Computed values

GW (G0W0 from r2SCAN) gives ReMgF₆ (R3̄, no. 148) (at 10 GPa) a computed bandgap of 5.83 eV.
HSE06+D3(BJ) predicts that C₅H₃ClN₂O₂ (P1, no. 1) (at 4 GPa) has a computed bandgap of 3.34 eV.
DFT-PBEsol gives ZrRuSi (P21/m) a computed bandgap of 0.00 eV. When ZrRuSi (Fe2P type, P-62m) is measured, the band gap is 0 eV (a metal, no gap).
r2SCAN+SOC predicts that NiVAs (Pnma, no. 62) (+3% uniaxial strain along [100], other dimensions held) has a computed bandgap of 0.00 eV.
DFT-PBEsol gives Si₇Ge₂Sn₅ (R3m, no. 160) (at 2 GPa) a computed bandgap of 0.00 eV.
DFT (LDA) gives ZnCuRuMg (Pmmm, no. 47) (+3.6% biaxial strain in the (001) plane) a computed bandgap of 0.00 eV.
DFT-r2SCAN predicts that ZrAg₂Ca₂Se₄S (Cm, no. 8) (on the lattice of Sr2Ag2ZrSe4S) has a computed bandgap of 0.75 eV.
DFT-HSE06 gives Co₂VTa₃ (Fmm2, no. 42) (+0.5% uniaxial strain along [001]) a computed bandgap of 0.00 eV.
SCAN gives triclinic cupric tungstate a computed bandgap of 0.00 eV. Measurements on it find a band gap of 2.3 eV (triclinic, wolframite-related, 300 K, optical absorption).
DFT-r2SCAN predicts that AlAu₂BSe₄ (I4̄, no. 82) (on the lattice of Ag2AlBSe4) has a computed bandgap of 0.59 eV.
HSE06+D3 gives IrSi₄O₁₀ (P4/ncc, no. 130) (on the lattice of CoSi4O10) a computed bandgap of 2.66 eV.
DFT-r2SCAN gives Ti₂ZrPb₃O₉ (P4/mmm, no. 123) (at 1.5 GPa) a computed bandgap of 1.99 eV.
DFT-HSE06 gives TaHfZr₂C₂N₂ (C2/m, no. 12) (on the lattice of Ti2HfTaC2N2) a computed bandgap of 0.00 eV.
optB88-vdW gives Hf4NiGaN2 (P-6m2) (on the lattice of Hf4ZnGaN2) a computed bandgap of 0.00 eV.
DFT-r2SCAN predicts that In₄AuAg (P6̄m2, no. 187) has a computed bandgap of 0.00 eV.
DFT-HSE06 predicts that SnMgLi₂Te₄ (I4̄, no. 82) has a computed bandgap of 2.04 eV.
HSE06+D3 gives CTe2 (Pbcn) (+1.2% biaxial strain in the (001) plane) a computed bandgap of 1.70 eV.
r2SCAN0 gives AlGaCu₂S₄ (Fmm2, no. 42) a computed bandgap of 3.13 eV.
DFT-HSE06 predicts that CsMoSO6 (P312) has a computed bandgap of 1.81 eV.
DFT-PBEsol gives AlGa₂InAs₄ (Pm, no. 6) (+1.5% uniaxial strain along [100], other dimensions held) (remark: doubtful: the gap is so narrow that the bands may be crossed or inverted) a computed bandgap of 0.07 eV.
GLLB-SC predicts that C28H26Pb2 (P-1) has a computed bandgap of 1.53 eV.
HSE06+D3(BJ) predicts that As (arsenic) (R3̄m, no. 166) has a computed bandgap of 0.00 eV. When As (grey amorphous) is measured, the band gap is 1.2 eV (300 K).
TASK predicts that GaAl₃Ag₄Te₈ (Cm, no. 8) (-3% uniaxial strain along [001]) has a computed bandgap of 0.27 eV.
DFT-r2SCAN gives Cd4SSe3 (Cmmm) (remark: doubtful: the gap is so narrow that the bands may be crossed or inverted) a computed bandgap of 0.07 eV.
DFT-HSE06 gives Cd₂Pb₃Se₅ (R3̄m, no. 166) (+2% uniaxial strain along [11-20], other dimensions held) a computed bandgap of 0.90 eV.
DFT (LDA) gives Al₆Zr (Fm3̄m, no. 225) a computed bandgap of 0.00 eV.
MN15-L predicts that Au₂Nb (Fd3̄m, no. 227) has a computed bandgap of 0.00 eV.
DFT-HSE06 gives SnGe₉Si₂ (P4̄m2, no. 115) a computed bandgap of 0.71 eV.
GFN1-xTB (tight binding) predicts that Cu₅FCl₄ (I4/mmm, no. 139) has a computed bandgap of 0.51 eV.
DFT-HSE06 predicts that PdNiSn2 (P4mm) (+4.5% biaxial strain in the (001) plane, other dimensions held) has a computed bandgap of 0.00 eV.
HSE12s predicts that AuNa₃S₂ (R32, no. 155) (on the lattice of Ag3AuS2) has a computed bandgap of 3.64 eV.
DFT-HSE06 gives Co₃As (Pm3̄n, no. 223) a computed bandgap of 0.00 eV.